DFT results

crystal, space group, system, functional, result, measured
Ta2O5, "P-1, no. 2", -, AM05, mean atomic volume 13.8 Å³/atom, Ta2O5 (Pmmm): volume 12.73 Å³/atom (diffraction)
ordered Si0.5Ge0.5, "P-6m2, no. 187", uniaxial [11-20] strain of +0.8%, GGA-PBE, cell length c 13.03 Å; crystal density 3.783 g/cm³; average nearest-neighbor distance ⟨dNN⟩ 2.419 Å; shortest Si–neighbor distance in the first coordination shell 2.391 Å; distance from silicon to the furthest atom in its first coordination sphere 2.438 Å; average lateral strain -0.139 %, -